DFT results

| compound | symmetry | system | functional | remark | result | experiment |
|---|---|---|---|---|---|---|
| βII-Li2ZnSiO4 | - | - | r2SCAN | without LO-TO splitting | highest phonon wavenumber at q = 0 (without LO–TO splitting) 926 cm⁻¹ | - |
| As16S17 | P1, triclinic | - | r2SCAN+rVV10 | - | atomic volume 25.9 Å3/atom | - |
| TlIn3S5 | C2/m, monoclinic | - | HSE06 | - | computed smallest direct band-gap energy E_g,dir 2.64 eV | - |
| orthorhombic ZnAs | - | temperature: 300 | HSE06 | - | c-axis lattice thermal conductivity at 300 K from the Boltzmann transport equation with HSE06 3.38 W m-1 K-1 | thermal conductivity 2 W/(m K) (295 K, total conductivity measured at 2-400 K) |
| YFe4P12 | Im-3 | - | r2SCAN | - | bulk modulus B 166 GPa | bulk modulus 144 GPa (synchrotron powder XRD in diamond anvil cell to 10 GPa) |
| NdCu4Hg | F-43m | - | r2SCAN | - | bulk modulus B 111 GPa | - |
| Rh4Cu (01-18) | R-3m, rhombohedral | - | r2SCAN | - | γ_surf 2.28 J m-2 | - |
| BaHgO2 | R-3m, rhombohedral | - | PBEsol, with HSE06's band energies | - | electron weighted mobility μ_w (mobility × DOS mass^(3/2)) 52 cm² V⁻¹ s⁻¹; c-axis electron mobility (tetragonal, trigonal or hexagonal) 10 cm² V⁻¹ s⁻¹ | - |
| ScRuZn2 (101) | I4/mmm, tetragonal | - | r2SCAN | - | γ_surf 1.86 J m-2 | - |
| CaGa2Te4 | Cccm | - | Boltzmann equation in r2SCAN | - | proportion of κ_L due to wave-like phonon tunnelling at 300 K (Boltzmann equation, r2SCAN) 9.09 %; highest-to-lowest directional ratio of lattice thermal conductivity κ_l at 300 K obtained by solving the BTE with r2SCAN force constants 2.31; κ_lat along the lowest-conductivity axis (T = 300 K, r²SCAN) 0.81 W m-1 K-1; mean fractional phonon linewidth at T = 300 K from r²SCAN Boltzmann transport calculations 3.06 %; BTE-calculated mean phonon thermal conductivity κ_ph at 300 K using the r²SCAN functional 1.18 W m-1 K-1 | - |
| ordered Ag2Te0.5S2.5 | P-1, triclinic | - | r2SCAN+rVV10 | - | magnetic moment 0.00 Bohr magnetons per atom | - |
| Y2ZrO5 | Pnma | temperature: 300, mass of: Zr, mass: 178.5 | Boltzmann equation in the hybrid HSE06, with Zr's mass set to 178.5 | - | coherence fraction κ_C/κ_L at 300 K (HSE06 phonon BTE, one element's mass changed) 9.47 %; four-phonon scattering fraction for heat-carrying phonons at 300 K (BTE, HSE06, one element's mass changed) 3.9 %; MFP above which phonons carry half of the heat at 300 K (HSE06 Boltzmann transport, mass of one element altered) 36.6 nm; a-axis lattice thermal conductivity at 300 K (BTE, HSE06, atomic mass of one element modified) 5.76 W m-1 K-1; lattice thermal conductivity along the b axis at 300 K from the Boltzmann transport equation in HSE06 with the atomic mass of one element changed 7.59 W m-1 K-1; HSE06 phonon thermal conductivity in the c direction at 300 K from the Boltzmann transport equation with the mass of one atomic species changed 6.75 W m-1 K-1 | - |
| MnCo2Ga4 (100) | P4/mmm, tetragonal | - | r2SCAN | - | γ_surf 1.48 J m-2 | - |
| CuPt-ordered InSb0.5As0.5 | - | - | r2SCAN | only rough, in a semimetal | middle principal plasma frequency normalised by the highest 1 | - |
| Er3TlS | Pnma | - | Meep, on r2SCAN | - | wire-grid polarizer extinction ratio at 365 nm 16.9 dB; wire-grid polarizer transmittance at 365 nm 64 % | - |
| Cr2C | P-31m, trigonal | wavelength: 633, thickness: 10 | PBEsol | - | mean absorption cross section per unit volume of a small sphere in water at wavelengths from 400 to 700 nm 11.9 μm² per μm³; mean absorption cross section per unit volume of a small sphere in water at wavelengths from 700 to 1350 nm 4.0 μm² per μm³; average interband ε_2 from 800 to 2500 nm 51.4 | - |